{"compound": "Rb2NaZrF6", "space_group": "I4/mmm", "method": "r²SCAN", "mean atomic volume [Å³/atom]": 16.7}
{"compound": "Ru2VGa", "space_group": "I4/mmm", "method": "r²SCAN", "net magnetization [μ_B/atom]": 0.00}
{"compound": "K2CuFeF6", "space_group": "I4/mmm", "method": "HSE", "calculated E_g [eV]": 0.00}
{"compound": "SrCdPF", "space_group": "P4/nmm", "method": "r²SCAN", "energy relative to competing phases [meV per atom]": 39}
{"compound": "NaSr2OsO6", "space_group": "P2_1/c", "method": "r²SCAN", "density [g/cc]": 6.01, "energy relative to competing phases [meV per atom]": -41, "atomisation energy per atom [eV/atom]": 5.15}
{"compound": "NaCrSi2O6", "space_group": "C2/c", "method": "GGA-PBE", "net magnetization [μ_B/atom]": 0.00}
{"compound": "NaZnH3", "space_group": "C2/c", "method": "r²SCAN", "mean atomic volume [Å³/atom]": 12.1}
{"compound": "ZnBeO2", "space_group": "Pna2_1", "method": "GGA-PBE", "ΔH_f [eV/atom]": -2.05}
{"compound": "Y2Fe9S8", "space_group": "C2/m", "method": "r²SCAN", "net magnetization [μ_B/atom]": 1.47}
{"compound": "V3OF5", "space_group": "Pmn21", "method": "r²SCAN", "calculated direct band gap [eV]": 0.70}
{"compound": "RbFeS2", "space_group": "C2/c", "method": "GGA-PBE", "mean atomic volume [Å³/atom]": 27.3}
{"compound": "Hg2GeTe4", "space_group": "I-42m", "method": "r²SCAN+rVV10", "mean atomic volume [Å³/atom]": 34.0}
{"compound": "RbLiS", "space_group": "P4/nmm", "method": "HSE", "calculated E_g [eV]": 3.84}
{"compound": "Sc2H", "space_group": "P3m1", "method": "GGA-PBE", "net magnetization [μ_B/atom]": 0.00}
{"compound": "Si2(CN2)N2", "space_group": "Aea2", "method": "r²SCAN+rVV10", "mean atomic volume [Å³/atom]": 13.1}
{"compound": "Np2Pt3Si4", "space_group": "Cmcm", "method": "r²SCAN", "net magnetization [μ_B/atom]": 0.01}
{"compound": "Pt2CdBi", "space_group": "P-6m2", "method": "r²SCAN", "net magnetization [μ_B/atom]": 0.00}
{"compound": "Eu(PF6)F", "space_group": "Cm", "method": "r²SCAN+U, with Eu²⁺ and U = 5 eV", "lowest empty 4f level in r2SCAN+U [eV]": 14.0, "highest filled 4f level in r2SCAN+U [eV]": 3.3}
{"compound": "NaGa2", "space_group": "Imma", "method": "r²SCAN", "mean atomic volume [Å³/atom]": 20.3}
{"compound": "Li3Co2(PO4)(P2O7)", "space_group": "P1", "method": "r²SCAN+U", "ΔH_f [eV/atom]": -2.32}
{"compound": "η-carbide W3Ni3C", "system": "compare: mixture", "method": "PBE against the same mixture", "PBE decomposition energy E_d (compound minus competing-phase mixture) [meV per atom]": 65}
{"compound": "KSbS2", "space_group": "C2/c", "method": "r²SCAN", "net magnetization [μ_B/atom]": 0.00}
{"compound": "double perovskite Cs2NaFeCl6", "space_group": "Fm-3m", "method": "r²SCAN+U+rVV10", "density [g/cc]": 3.42, "energy relative to competing phases [meV per atom]": -12}
{"compound": "copper(II) chloride", "space_group": "C2/c", "method": "a study of an altermagnet's splitting in HSE06 (with r²SCAN+rVV10's k-mesh correction)", "average altermagnetic spin splitting (HSE06) [eV]": 0.027}
{"compound": "Ruddlesden-Popper barium orthoplumbate", "method": "r²SCANh", "calculated E_g [eV]": 2.47, "experiment": "band gap 1.7 eV (tetragonal, powder)"}
{"compound": "Cs3Mo2Br9", "space_group": "R3m", "method": "r²SCAN", "maximum atomic magnetic moment μ_max [μB]": 1.97, "magnetisation μ_0M [T]": 0.00}
{"compound": "Mg2RuH6", "space_group": "Fm-3m", "method": "derived from r²SCAN and from the RPA on formation and cohesion (on PBE's orbitals)", "shift in formation energy E_f due to the RPA correction [eV/atom]": 0.07}
{"compound": "Ta6Fe7", "space_group": "R-3m", "method": "GGA-PBE", "density [g/cc]": 13.42, "energy relative to competing phases [meV per atom]": -11, "atomisation energy per atom [eV/atom]": 6.62, "density of states at the Fermi energy [per eV per atom]": 0.84}
{"compound": "TlAs4O6Br", "space_group": "P6/mmm", "method": "rev-vdW-DF2", "mean atomic volume [Å³/atom]": 18.5}
{"compound": "La2NS", "space_group": "P6_3/mmc", "method": "r²SCAN+rVV10", "net magnetization [μ_B/atom]": 0.00}
{"compound": "rhodium monoarsenide", "space_group": "F-43m", "method": "r²SCAN+rVV10", "ΔH_f [eV/atom]": -0.18}
{"compound": "Cd2AuInTe4", "space_group": "I-42m", "method": "r²SCAN+rVV10", "modulus of elasticity in shear [GPa]": 14.5, "modulus of elasticity [GPa]": 39.4}